ZnInPS in R3m | GGA-PBEsol | theoretical lowest direct bandgap: 0.701 eV
In2GaAl3N6 in P3m1 | LDA | volume per atom: 9.7 Å³ per atom
ordered InP0.5As0.5 in P3m1 | PET-OMat-S (machine-learned potential) | bulk modulus B: 52 GPa
TbFe2RhGe2 in Cmmm | GGA-PBE | formation energy from the elements: -0.48 eV atom⁻¹
Pt3PdGeSi3 in Pm, under biaxial strain of +1% in the (010) plane, other dimensions fixed | GGA-PBEsol | density of states N(E) averaged over approximately EF ± 0.2 eV: 0.249 states/eV per atom | E_strain: 3.378 meV per atom | avg. in-plane stress (+ = tension): 3.722 GPa
WZr2TaSi4 in Pmmm | r²SCAN (remark: doubtful: it includes the strain energy of another functional's geometry) | formation energy from the elements: -0.22 eV atom⁻¹
ordered W0.5Mo0.5S2 in P-6m2 | PBE+D3(BJ) | hole effective mass mh* harmonically averaged over directions: 0.675 m0
Pd in Fm-3m | r²SCAN | volume per atom: 15.0 Å³ per atom; vs experiment: volume 14.71 Å³/atom (diffraction)
Na2WO4 in Fd-3m, under biaxial strain of +2.4% in the (001) plane | MACE-MPA-0 (machine-learned potential) | volume per atom: 14.8 Å³ per atom; vs experiment: unstrained Na2WO4 (Fd-3m): volume 13.59 Å³/atom (298 K, diffraction)
ordered Na0.5Li0.5PbCl3 in P4/mmm, at 3 gigapascals | GGA-PBE | lattice constant a: 5.426 angstrom | c: 11.01 angstrom | crystal density: 3.366 g/cm³ | avg. NN distance rNN: 2.927 angstrom | average distance from the Na site to its 12 nearest neighbors: 4.046 angstrom
ordered MoS1.75Se0.25 in P3m1 | SevenNet-l3i5+D3(BJ) (machine-learned potential) | shear modulus (VRH average): 25.79 GPa | Young's modulus (Voigt–Reuss–Hill average): 67.79 GPa | C11: 189.2 GPa | C12: 82.46 GPa | C13: 15.90 GPa | C33: 59.39 GPa
Ga2AlN3 in Immm, +1% [001] uniaxial strain | optB88-vdW | hole effective mass mh* harmonically averaged over directions: 0.600 m0
Ni4Pt2Si3 in Amm2, +0.5% [010] uniaxial strain | MACE-MPA-0 (machine-learned potential) | E_strain: 0.119 meV per atom | uniaxial tensile stress (negative in compression): 0.604 GPa
Li3PS4 in I-42m, +0.75% biaxial strain in the (110) plane | GGA-PBE | volume per atom: 20.0 Å³ per atom
ordered K0.5Li0.5TaO3 in R32 | MACE-MPA-0 (machine-learned potential) (remark: without LO-TO splitting) | highest optical phonon frequency at Γ: 907 cm⁻¹
B4Ge in R-3m | PET-OMat-S (machine-learned potential) | C44: 89.44 GPa
Sn3PtS6Se2 in Cm, at 1 GPa | PBE+D3(BJ) | hole effective mass mh* harmonically averaged over directions: 0.589 m0
ordered Sn0.5Ge1.5SiN4 in Pm | GGA-PBEsol (remark: doubtful) | hole effective mass mh* harmonically averaged over directions: 1.748 m0
Sn2HgSeTe2 in P3m1 | GGA-PBEsol | formation energy from the elements: -0.23 eV atom⁻¹
CrFeB8 in P2/m | GGA-PBEsol | density of states N(E) averaged over approximately EF ± 0.2 eV: 0.196 states/eV per atom
CoCl2, free-standing 2D crystal, uniaxial strain εxx = -0.75%, x ∥ shortest lattice vector | SevenNet-0 (machine-learned potential) | lowest zone-centre optic mode frequency (negative when imaginary): 138.7 cm⁻¹
fcc Ni, [110], [001] shear strain component = +2.25% | MACE-MPA-0 (machine-learned potential) | E_strain: 2.345 meV per atom | shear stress τ: 3.055 GPa
TiSi3C4 in P3m1 | PET-OMat-S (machine-learned potential) | lowest zone-centre optic mode frequency (negative when imaginary): 115.7 cm⁻¹
ordered LiTa0.5Nb0.5O3 in R-3, +3% [11-20] uniaxial strain | GGA-PBEsol | E_strain: 6.113 meV per atom | uniaxial tensile stress (negative in compression): 6.471 GPa